Calculated properties

Calculations on rhombohedral SbTlF6 (R-3, no. 148) with r²SCAN (remark: doubtful: two programs disagree under PBEsol) yield a lattice constant a of 5.574 Å. Measurements on it find a = 7.67 Å (powder X-ray diffraction). Calculations on Bi2SbGaS6 (R3m) (at 6 GPa) with HSE06+D3(BJ) (remark: doubtful: the gap is so narrow that the bands may be inverted) yield a mean electron effective mass of 0.21 electron masses. Calculations on GaAl2Te3 (C2/m) with rev-vdW-DF2 yield a hole mass (harmonic mean over directions) of 0.362 m_e. With HSE06, we obtain for MgCd2Zn2O5 (C222) a reflectance at 589 nm of 15.48 %, a refractive index at 589 nm of 2.295, an extinction coefficient at 589 nm of 0.070, a refractive index at 193 nm of 1.896 and an extinction coefficient at 193 nm of 0.422. With rev-vdW-DF2, we obtain for triclinic Sb2S7 (P-1, no. 2) a computed smallest direct gap of 0.870 eV. With HSE06, we obtain for CrNi2S4 (P-1) (remark: not the ground state) a density of states within about 0.4 eV of the Fermi level of 0.171 states/eV per atom, a spin polarisation near the Fermi level of 65.96 % and a largest spin moment on one atom of 2.751 μB. Calculations on orthorhombic K8NaLi3As4 (potassium sodium lithium arsenide) (Imm2, no. 44) with GW (G₀W₀@r2SCAN) yield a computed band gap of 1.09 eV. With HSE06, we obtain for Be2SnGePAs3 (P1) a computed band gap of 1.35 eV. With HSEsol, we obtain for Fe7SnAl4 (P-3m1) (remark: doubtful) a volume of 13.3 Å³ per atom. With HISS, we obtain for ScNaSnS4 (Imma) a mean electron effective mass of 0.29 electron masses. Calculations on cubic calcium pyrotantalate (Ca2Ta2O7) (Fd-3m, no. 227) (biaxial ε_∥ = +1%, (001) plane) with r²SCAN yield a mean electron effective mass of 0.71 electron masses. Calculations on tetragonal BiSbTe (P4/nmm, no. 129) with PBEsol yield a formation energy of 0.01 eV per atom.